Calculated properties

Crystal  Space group  Case  Theory  Remark  Result  observed
Nb2AsP  C2  -  HSE06  -  theoretical widest DOS gap near the Fermi level E$_{F}$ 0.297 eV  -
LiVN2  I-42d  -  DD-RSH-CAM  -  theoretical widest DOS gap near the Fermi level E$_{F}$ 2.458 eV; theoretical occupied-unoccupied gap 2.458 eV  -
CuBiHfS4  Imma  -  HSE06  -  theoretical widest DOS gap near the Fermi level E$_{F}$ 1.180 eV; theoretical occupied-unoccupied gap 1.180 eV  -
cubic Cs2F6KRh  Fm-3m  substitutional Rb on the K site, 1 in 4  EV93  -  theoretical widest DOS gap near the Fermi level E$_{F}$ 2.282 eV; theoretical occupied-unoccupied gap 2.282 eV  -
trigonal Zr$_{2}$Hf$_{3}$SSe$_{9}$  P3m1, trigonal  neutral missing selenium atom (v$_{Se}$) (site 7 of 9), 45-atom host supercell  r2SCAN+D3(BJ)-ATM  doubtful  theoretical widest DOS gap near the Fermi level E$_{F}$ 0.424 eV  -
CdZn3Se3Te  R3m  -  LC-ωPBE  -  theoretical widest DOS gap near the Fermi level E$_{F}$ 6.239 eV; theoretical occupied-unoccupied gap 6.239 eV  -
B-type gadolinium oxide  -  hydrogen replacing oxygen (H$_{O}$) (site 3 of 5), sublattice concentration 1/18  HSE06  -  theoretical widest DOS gap near the Fermi level E$_{F}$ 4.370 eV; theoretical occupied-unoccupied gap 0.528 eV; M$_{tot}$ per cell 83 μ_B; maximum site-projected spin moment 6.842 μ_B  Gd2O3 (C2/m): optical gap 5.1 eV (roughly, at an unstated temperature, by electron energy-loss spectroscopy, on a thinned polycrystal)
rutile germanium dioxide  P4$_{2}$/mnm, tetragonal  lithium replacing germanium (Li$_{Ge}$), sublattice concentration 1/8  HISS  -  theoretical widest DOS gap near the Fermi level E$_{F}$ 2.677 eV; theoretical occupied-unoccupied gap 0.000 eV; M$_{tot}$ per cell 3 μ_B; maximum site-projected spin moment 0.610 μ_B  undoped GeO2 (rutile, P42/mnm): band gap 4.68 eV (10 K, optical absorption)
CdGa4O7  C2/c  -  HSE06  -  theoretical widest DOS gap near the Fermi level E$_{F}$ 3.836 eV; theoretical occupied-unoccupied gap 3.836 eV  -
CdHg2ZnTe4  P-4m2  neutral Te interstitial, 32-atom cell  HISS+SOC  -  theoretical widest DOS gap near the Fermi level E$_{F}$ 0.949 eV; theoretical occupied-unoccupied gap 0.949 eV  -
YVO4  I41/amd  Br substituting for O, 1 in 24  DD-PBE0  doubtful  theoretical widest DOS gap near the Fermi level E$_{F}$ 2.996 eV  undoped YVO4 (I41/amd): band gap 3.7 eV (host lattice of activated phosphor)
orthorhombic In$_{4}$P$_{3}$As  I2$_{1}$2$_{1}$2$_{1}$, orthorhombic  sulfur replacing arsenic (S$_{As}$), sublattice concentration 1/4  r2SCAN+D3(BJ)  -  theoretical widest DOS gap near the Fermi level E$_{F}$ 0.740 eV; theoretical occupied-unoccupied gap 0.000 eV  -
β-cristobalite SiO2  I-42d  -  HSE06+SOC  -  theoretical widest DOS gap near the Fermi level E$_{F}$ 7.613 eV; theoretical occupied-unoccupied gap 7.613 eV  SiO2 (α-quartz, P3121): band gap 8.9 eV
monoclinic tin monosulfide  P2$_{1}$/m, monoclinic  neutral oxygen in an interstitial position (O$_{i}$), 32-atom host supercell  DD-RSH-CAM+SOC  -  theoretical widest DOS gap near the Fermi level E$_{F}$ 0.865 eV; theoretical occupied-unoccupied gap 0.865 eV  undoped SnS (Pnma): band gap 1.01 eV (powder, diffuse reflectance spectroscopy)
K2NaNbO4  I-4  Sr substituting for K (site 2 of 2), 1 in 10  HSE06  -  theoretical widest DOS gap near the Fermi level E$_{F}$ 5.076 eV; theoretical occupied-unoccupied gap 0.000 eV  -
LiNbO3-type MgTiO3  R3c  Ga substituting for Ti, 1 in 8  HSE06  -  theoretical widest DOS gap near the Fermi level E$_{F}$ 4.416 eV; theoretical occupied-unoccupied gap 0.000 eV; M$_{tot}$ per cell 1 μ_B; maximum site-projected spin moment 0.226 μ_B  undoped MgTiO3 (R-3): band gap 3.7 eV (298 K)
MgPb4S5  Immm  -  N12-SX  -  theoretical widest DOS gap near the Fermi level E$_{F}$ 1.090 eV; theoretical occupied-unoccupied gap 1.090 eV  -
tetragonal Ag$_{2}$LiSbS$_{4}$  I$\bar{4}$, tetragonal  neutral antisite silver on the antimony sublattice (Ag$_{Sb}$), 32-atom host supercell  HSE06  doubtful: a missing or small moment may come from starting with too little spin, or none  theoretical widest DOS gap near the Fermi level E$_{F}$ 1.182 eV; theoretical occupied-unoccupied gap 0.000 eV  -
SnPS$_{3}$  -  thallium replacing tin (Tl$_{Sn}$) in a sheet, dopant: Tl, 25%  WC  -  theoretical widest DOS gap near the Fermi level E$_{F}$ 1.414 eV; theoretical occupied-unoccupied gap 0.000 eV  -
CdAg$_{2}$P$_{2}$S$_{6}$  -  neutral antisite phosphorus on the silver sublattice (P$_{Ag}$) in a sheet, 33-atom host supercell  vdW-DF2  -  theoretical widest DOS gap near the Fermi level E$_{F}$ 1.127 eV; theoretical occupied-unoccupied gap 1.127 eV  -
monoclinic aluminum niobate  C2/m, monoclinic  rhodium replacing niobium (Rh$_{Nb}$), sublattice concentration 1/6  r2SCAN  doubtful  theoretical widest DOS gap near the Fermi level E$_{F}$ 1.078 eV  -
orthorhombic Al$_{7}$P$_{6}$As  Imm2, orthorhombic  -  LDA  -  theoretical widest DOS gap near the Fermi level E$_{F}$ 1.290 eV; theoretical occupied-unoccupied gap 1.290 eV  -
monoclinic Al$_{5}$As$_{2}$Sb$_{3}$  Cm, monoclinic  bismuth replacing antimony (Bi$_{Sb}$) (site 2 of 2), sublattice concentration 1/9  N12  -  theoretical widest DOS gap near the Fermi level E$_{F}$ 0.788 eV; theoretical occupied-unoccupied gap 0.788 eV  -
monoclinic Al$_{3}$In$_{3}$P$_{5}$Sb  Cm, monoclinic  -  TPSS  -  theoretical widest DOS gap near the Fermi level E$_{F}$ 0.951 eV; theoretical occupied-unoccupied gap 0.951 eV  -